zinc blende GaP in F-43m, No. 216 | r2SCAN meta-GGA | V/N 20.6 Å3/atom [experiment: volume 20.24 Å³/atom (diffraction)]
ordered Sn0.5Ge0.5N in Ima2, No. 46, (010) facet, thickness t = 7.8 Å | DFT-LDA (remark: doubtful: it includes the strain energy of another functional's geometry) | specific surface energy 1.21 J/m2